Comparing methods with experiment: C11

### Mg2SiO4 (Fd-3m)
| source | value | notes |
|---|---|---|
| PBEsol | 327.4 GPa | calculated |
| MACE-MPA-0 (machine-learned potential) | 285.5 GPa | calculated |
| rigid-ion Morse (force field) | 298.3 GPa | calculated |
| r2SCAN | 344 GPa | calculated |
| PBE | 301.5 GPa | calculated |
| expt. | 327 GPa | single crystal, Brillouin scattering |

### wurtzite CdS (P63mc)
| source | value | notes |
|---|---|---|
| PBE0 | 86.2 GPa | calculated |
| HSE06 | 85.4 GPa | calculated |
| r2SCAN | 84.5 GPa | calculated |
| LDA | 92.39 GPa | calculated |
| PBEsol | 86.02 GPa | calculated |
| expt. | 87 GPa | hexagonal, single crystal, 298 K |
| expt. | 90.7 GPa | - |
| expt. | 84.32 GPa | quoted from Bolef et al. |
| expt. | 83.1 GPa | single crystal, 298 K |

### α-GaPO4
| source | value | notes |
|---|---|---|
| r2SCAN | 66.4 GPa | calculated |
| expt. | 66.52 GPa | single crystal, Brillouin scattering |

### alpha-quartz GeO2 (P3121)
| source | value | notes |
|---|---|---|
| MACE-MPA-0 (machine-learned potential) | 62.83 GPa | calculated |
| PET-MAD-S 1.6 (machine-learned potential) | 58.18 GPa | calculated |
| PBE+D3(BJ) | 66.53 GPa | calculated |
| r2SCAN | 62.36 GPa | calculated |
| rigid-ion Morse (force field) | 49.29 GPa | calculated |
| expt. | 68.1 GPa | single crystal, Brillouin scattering |
| expt. | 64 GPa | single crystal, Brillouin scattering |

### B4 ZnO
| source | value | notes |
|---|---|---|
| LDA | 219.3 GPa | calculated |
| r2SCAN | 210 GPa | calculated |
| HSE06 | 212.4 GPa | calculated |
| PBE | 188.3 GPa | calculated |
| PBE0 | 214 GPa | calculated |
| expt. | 209.7 GPa | single crystal, 300 K |
| expt. | 210 GPa | single crystal |
| expt. | 208.8 GPa | wurtzite |

### CsNiCl3 (P63/mmc)
| source | value | notes |
|---|---|---|
| PET-OMat-S (machine-learned potential) | 26.69 GPa | calculated |
| r²SCAN+rVV10 | 39.57 GPa | calculated |
| r²SCAN+U+rVV10 | 39.3 GPa | calculated |
| PBE | 23.84 GPa | calculated |
| expt. | 35.8 GPa | 295 K, ultrasonic phase comparison |

### Al (Fm-3m)
| source | value | notes |
|---|---|---|
| LAK | 153 GPa | calculated |
| PBE0 | 135 GPa | calculated |
| r2SCAN | 144.5 GPa | calculated |
| rev-vdW-DF2 | 103.7 GPa | calculated |
| PBEsol | 121.9 GPa | calculated |
| expt. | 108.2 GPa | fcc |
| expt. | 105.6 GPa | single crystal, 298 K |